löllingite (FeAs2): calculated and measured properties

Debye temperature. Experiment gives 510 K (single crystal, calorimetric, specific heat). Calculations give 521.6 K with vdW-DF-cx+U, 539 K with r²SCAN, from the elastic constants, 519.2 K with MACE-MPA-0+D3(BJ) (machine-learned potential), 525.3 K with PET-MAD-S 1.6 (machine-learned potential), 466.1 K with PET-OMAD-S (machine-learned potential), 543.1 K with r2SCAN, 514.6 K with PBE, 544.3 K with LDA and 534.5 K with PBEsol.